Simulation summary

With DFT (r2SCAN), we obtain for orthorhombic CHf2Si (Pmmn) (under 12 GPa pressure) a lattice parameter along the a axis of 3.203 Å, a cell length b of 4.976 Å, a lattice parameter c of 7.352 Å, a crystal density of 11.26 g cm⁻³, an average nearest-neighbor distance of 2.305 Å and a d_min(Hf–first shell) of 2.230 Å.
With r²SCAN+rVV10, we obtain for graphite (C) (P6_3/mmc) (under biaxial strain of -0.5% in the (0001) plane) (remark: without LO-TO splitting) a highest Γ-point phonon frequency of 1633 cm⁻¹. When unstrained C (graphite, P63/mmc) is measured, the highest zone-centre phonon is 1588 cm⁻¹ (E2u intralayer mode, IR active, infrared reflectance).
Calculations on orthorhombic FeGeSi (Cmmm) (under biaxial strain of -1% in the (001) plane) with DFT (PBEsol) yield a cell volume per atom of 12.8 Å^3/atom.
With AM05, we obtain for tetragonal Li2S7SrTa2 (I4/mmm) (remark: doubtful: the average over energy may be far from the value at the Fermi level itself, and can even change the other way) a DOS within ~0.4 eV of E_F of 0.179 states/eV per atom.
Calculations on Y2GaAl3N6 (P3m1) with DFT-LDA yield a cell volume per atom of 10.3 Å^3/atom.
Calculations on trigonal AlGaP2 (P3m1) with DFT (PBE) yield an ε(0) of 11.5.
Calculations on monoclinic B8CrMo (C2/m) with PET-OMat-S (machine-learned potential) yield a cell volume per atom of 8.0 Å^3/atom.
Calculations on monoclinic LiNbO3 (Cc) (under 12 GPa pressure) with DFT (PBEsol) yield an enthalpy relative to the R-3c phase of -39.22 meV atom⁻¹.
Calculations on orthorhombic O2Si (Pccn) (under biaxial strain of +2% in the (100) plane) with non-SCC DFTB (tight binding) yield a cell volume per atom of 13.3 Å^3/atom. In the lab, unstrained O2Si (P3221) shows a volume of 12.56 Å³/atom (diffraction).
Calculations on trigonal AgLaOS (P3m1) (+2.4% uniaxial strain parallel to [1-100]) with DFT (PBE) yield a cell volume per atom of 22.7 Å^3/atom. When unstrained AgLaOS (P4/nmm) is measured, the volume is 18.74 Å³/atom (diffraction).
Calculations on orthorhombic GeSi (Pmma) (under biaxial strain of -1% in the (001) plane) with Tersoff (force field) (remark: without LO-TO splitting) yield a highest Γ-point phonon frequency of 519 cm⁻¹. As measured, Si0.5Ge0.5 (diamond-type random alloy, Fd-3m) has a highest zone-centre phonon of 490 cm⁻¹ (film, 300 K, Raman scattering).
Calculations on C15 Ir2Zr with PET-OMAD-S (machine-learned potential) (remark: without LO-TO splitting) yield a highest Γ-point phonon frequency of 265 cm⁻¹.
Calculations on monoclinic MoS3Se3W2 (Cm) (under biaxial strain of -1.5% in the (001) plane) with optB88-vdW yield a total energy per atom referenced to zero strain of 6.974 meV atom⁻¹ and an average in-plane stress (σ_xx + σ_yy)/2 (tensile > 0) of -3.808 GPa.
Calculations on cubic K4S4Sn (P-43m) with PW91 yield a cell volume per atom of 31.4 Å^3/atom.
Calculations on orthorhombic Fe7Gd2P4 (Pmn2_1) with PBE+U yield a ΔE_f of -0.70 eV per atom.
Calculations on Pb2ZrTiO6 (Pmm2) (-0.75% biaxial strain in the (001) plane) with SevenNet-0 (machine-learned potential) yield a total energy per atom referenced to zero strain of 0.587 meV atom⁻¹ and an average in-plane stress (σ_xx + σ_yy)/2 (tensile > 0) of -0.849 GPa.
With DFT (PBEsol), we obtain for tetragonal Ba2O6TiZr (P4/mmm) (remark: without LO-TO splitting) a highest Γ-point phonon frequency of 703 cm⁻¹.
Calculations on tetragonal In3PSb2 (I4/mmm) (-0.8% uniaxial strain parallel to [100]) with SevenNet-0 (machine-learned potential) yield a cell volume per atom of 27.0 Å^3/atom.
With SevenNet-0 (machine-learned potential), we obtain for rhombohedral C8GeSi7 (R3m) a modulus of rigidity (Hill average) of 117.0 GPa, a Young's modulus E in the Hill approximation of 294.6 GPa, a second-order elastic constant C11 of 390.0 GPa, a second-order elastic constant C12 of 127.2 GPa, a second-order elastic constant C13 of 94.70 GPa and a second-order elastic constant C33 of 416.5 GPa.
With PBE+U, we obtain for CsPdCoF5 (Imma) a ΔE_f of -2.27 eV per atom.
With vdW-DF-C09, we obtain for cubic Ge2O6TaY (Fm-3m) (remark: doubtful: it includes the strain energy of another functional's geometry) a ΔE_f of -2.17 eV per atom.
With PBE+D3(BJ), we obtain for rhombohedral AuBr4In (R-3m) a DOS within ~0.4 eV of E_F of 0.928 states/eV per atom.
Calculations on rhombohedral BGaO3 (R-3c) (with the lattice vectors of AlBO3) with DFT (PBEsol) (remark: without LO-TO splitting) yield a highest Γ-point phonon frequency of 1316 cm⁻¹.
With DFT (PBEsol), we obtain for orthorhombic HfMgZr2 (Pmm2) (under 4 GPa pressure) a lattice parameter along the a axis of 3.020 Å, a cell length b of 5.102 Å, a lattice parameter c of 5.428 Å, a crystal density of 7.649 g cm⁻³, an average nearest-neighbor distance of 3.020 Å and a d_min(Zr–first shell) of 3.020 Å.
Calculations on trigonal ClFeNiSb (P3m1) with PET-OMat-S (machine-learned potential) yield a cell volume per atom of 18.0 Å^3/atom.
Calculations on rhombohedral Ca2P (R-3m) with PBE+D3 yield a DOS within ~0.2 eV of E_F of 0.663 states/eV per atom and a mean magnitude of the group velocity on the Fermi surface of 2.932 10⁵ m/s.
With SevenNet-l3i5+D3(BJ) (machine-learned potential), we obtain for InAlN2 (P-6m2) a ΔE_f of -0.40 eV per atom.
Calculations on orthorhombic AuIrLa2Si2 (Imm2) (+1.5% uniaxial strain parallel to [100]) with DFT (PBEsol) yield a lattice parameter along the a axis of 4.290 Å, a cell length b of 4.244 Å, a lattice parameter c of 14.52 Å, a crystal density of 9.084 g cm⁻³, an average nearest-neighbor distance of 2.648 Å and a d_min(Au–first shell) of 2.483 Å.
With DFT (PBE), we obtain for monoclinic Co4CuRu (C2/m) a lattice parameter along the a axis of 8.477 Å, a cell length b of 2.552 Å, a lattice parameter c of 7.088 Å, a crystal density of 9.569 g cm⁻³, an average nearest-neighbor distance of 2.500 Å and a ∠(a, c) of the conventional cell of 115.0 deg.
Calculations on monoclinic Cu7NaO4 (C2/m) with hybrid DFT (HSE06) yield a calculated smallest valence-to-conduction band gap at the same k-point of 2.375 eV.
With GFN1-xTB (tight binding), we obtain for orthorhombic CSi (Imm2) a cell volume per atom of 11.5 Å^3/atom. In the lab, CSi (24-layer polytype, R3m) shows a volume of 10.37 Å³/atom (diffraction).
With RPBE, we obtain for a two-dimensional (2D) nanosheet of C3Ge2Pb (biaxial in-plane strain ε = +2.4%) a calculated E_g of 0.00 eV.